| Crystal | Symmetry | System | measured | Functional | Remark | Result |
|---|---|---|---|---|---|---|
| NbTiGe2 | Cmmm | -1% (001) biaxial strain | - | DFT-PBEsol | - | density of states within about 0.2 eV of the Fermi level 0.528 states/eV per atom; mean Fermi velocity 4.256 10⁵ m/s; energy relative to the unstrained cell 1.684 meV/atom; mean in-plane stress, positive in tension -1.825 GPa |
| CoFe2Mn | P2/m | +1% (001) biaxial strain | - | DFT (LDA) | - | density of states within about 0.2 eV of the Fermi level 1.528 states/eV per atom; spin polarisation near the Fermi level 22.48 %; largest spin moment on one atom 2.183 μB |
| Te | Pmma | - | - | DFT-PBE | - | density of states within about 0.2 eV of the Fermi level 0.565 states/eV per atom; energy relative to the C2/m structure 1.32 meV/atom |
| NbVCN | P3m1 | - | - | SCAN | - | density of states within about 0.2 eV of the Fermi level 0.501 states/eV per atom; mean Fermi velocity 3.582 10⁵ m/s |
| CuS2 | Pnnm | +1% [100] uniaxial strain | - | revPBE | - | density of states within about 0.2 eV of the Fermi level 0.470 states/eV per atom; energy relative to the unstrained cell 0.469 meV/atom; uniaxial stress, positive in tension 0.866 GPa |
| B2 AgCd | - | - | - | LAK | - | density of states within about 0.2 eV of the Fermi level 0.266 states/eV per atom |
| CrMoN2 | P63/mmc | - | - | DFT-PBE | doubtful | density of states within about 0.2 eV of the Fermi level 0.639 states/eV per atom |
| Ni2Pd2GeSi3 | Pm | - | - | DFT-PBEsol | - | density of states within about 0.2 eV of the Fermi level 0.342 states/eV per atom |
| PdNi | R-3m | -2% biaxial strain in the (0001) plane | - | DFT-PBEsol | - | density of states within about 0.2 eV of the Fermi level 1.574 states/eV per atom; mean Fermi velocity 3.013 10⁵ m/s; spin polarisation near the Fermi level -74.16 %; largest spin moment on one atom 0.827 μB; energy relative to the unstrained cell 13.80 meV/atom; mean in-plane stress, positive in tension -8.743 GPa |
| Ir3LaGe2 | P6/mmm | - | - | optB86b-vdW | - | density of states within about 0.2 eV of the Fermi level 0.345 states/eV per atom |
| VTe2 | - | two-dimensional (2D) nanosheet | - | vdW-DF | doubtful | density of states within about 0.2 eV of the Fermi level 0.799 states/eV per atom; spin polarisation near the Fermi level 78.93 % |
| Pd5GaAs | P4/mmm | +1% uniaxial strain along [110] | - | DFT-PBE | - | density of states within about 0.2 eV of the Fermi level 0.127 states/eV per atom |
| Zn2Na4CS2 | P4/mmm | - | - | DFT-PBE | - | density of states within about 0.2 eV of the Fermi level 0.299 states/eV per atom |
| Pt3SSe5 | R3 | +3% (0001) biaxial strain | - | r2SCAN+rVV10 | doubtful | density of states within about 0.2 eV of the Fermi level 0.183 states/eV per atom |
| CoVSi4 | R-3m | - | - | RPBE | - | density of states within about 0.2 eV of the Fermi level 0.448 states/eV per atom |
| Al4CuIr | I422 | - | - | DFT-PBEsol | - | density of states within about 0.2 eV of the Fermi level 0.383 states/eV per atom |
| Ti4WC5 | R-3m | +1% uniaxial strain along [0001] | - | DFT-PBEsol | - | density of states within about 0.2 eV of the Fermi level 0.234 states/eV per atom; energy relative to the unstrained cell 1.351 meV/atom; uniaxial stress, positive in tension 4.615 GPa |
| Co3RuSi4 | R3 | - | - | DFT-PBEsol | - | density of states within about 0.2 eV of the Fermi level 0.590 states/eV per atom; spin polarisation near the Fermi level -43.35 %; largest spin moment on one atom 0.276 μB |
| Ge3C | P3m1 | - | - | optB88-vdW | - | density of states within about 0.2 eV of the Fermi level 0.289 states/eV per atom |
| SnRu2SrO6 | P4/mmm | P = 8 GPa | - | DFT (LDA) | doubtful: the k-mesh, or the interpolation on it, may be too coarse | density of states within about 0.2 eV of the Fermi level 0.875 states/eV per atom |
| Ru2CaBaO6 | I-42m | fixed SrCaRu2O6 cell | - | DFT-PBE | - | density of states within about 0.2 eV of the Fermi level 0.447 states/eV per atom; spin polarisation near the Fermi level -36.34 %; largest spin moment on one atom 1.276 μB |
| ReC2 | P63/mmc | on the lattice of ReB2 | - | DFT (r2SCAN) | - | density of states within about 0.2 eV of the Fermi level 0.542 states/eV per atom |
| BiHgLi2 | F-43m | fixed Li2AuBi cell | - | AM05 | - | density of states within about 0.2 eV of the Fermi level 0.517 states/eV per atom; mean Fermi velocity 5.859 10⁵ m/s |
| SnMn2V | Fm-3m | - | - | DFT (r2SCAN) | doubtful | density of states within about 0.2 eV of the Fermi level 0.203 states/eV per atom; mean Fermi velocity 4.630 10⁵ m/s; spin polarisation near the Fermi level 61.97 %; shear modulus (Hill average) 41.71 GPa; Young's modulus (Hill average) 109.5 GPa; elastic constant C11 115.8 GPa |
| MoRuN2 | R-3m | P = 8 GPa | - | r2SCAN+rVV10 | - | density of states within about 0.2 eV of the Fermi level 0.699 states/eV per atom; mean Fermi velocity 4.582 10⁵ m/s |
| HfTi3Si4 | Pm | +1% uniaxial strain along [010] | - | DFT-PBE | - | density of states within about 0.2 eV of the Fermi level 0.296 states/eV per atom; energy relative to the unstrained cell 0.841 meV/atom; uniaxial stress, positive in tension 1.974 GPa |
| L10 PtNi | - | - | Ni0.5Pt0.5 (alloy, Fm-3m): ordered moment = 0.28 μB (for Ni, magnetic diffuse neutron scattering) | DFT-PBEsol | - | density of states within about 0.2 eV of the Fermi level 1.494 states/eV per atom; mean Fermi velocity 3.143 10⁵ m/s; spin polarisation near the Fermi level -44.53 %; largest spin moment on one atom 0.691 μB; energy relative to the CuPt type structure -42.51 meV/atom |
| PtMoZrSe6 | R3 | - | - | PW91 | - | density of states within about 0.2 eV of the Fermi level 0.429 states/eV per atom; spin polarisation near the Fermi level 85.38 %; largest spin moment on one atom 1.478 μB |
| IrLaKO4 | I4mm | (110) biaxial strain, ε∥ = +1.5%, ε⊥ = 0 | - | RPBE | - | density of states within about 0.2 eV of the Fermi level 0.555 states/eV per atom |
| NiPtSi2 | Pmn2_1 | - | - | DFT (LDA) | - | density of states within about 0.2 eV of the Fermi level 0.280 states/eV per atom |
| NiCo2Rh | P4/mmm | - | - | WC | - | density of states within about 0.2 eV of the Fermi level 1.305 states/eV per atom; mean Fermi velocity 2.831 10⁵ m/s; spin polarisation near the Fermi level -52.07 %; largest spin moment on one atom 1.793 μB |
| ReMoSe4 | - | two-dimensional (2D) nanosheet | - | DFT-PBEsol | - | density of states within about 0.2 eV of the Fermi level 0.432 states/eV per atom |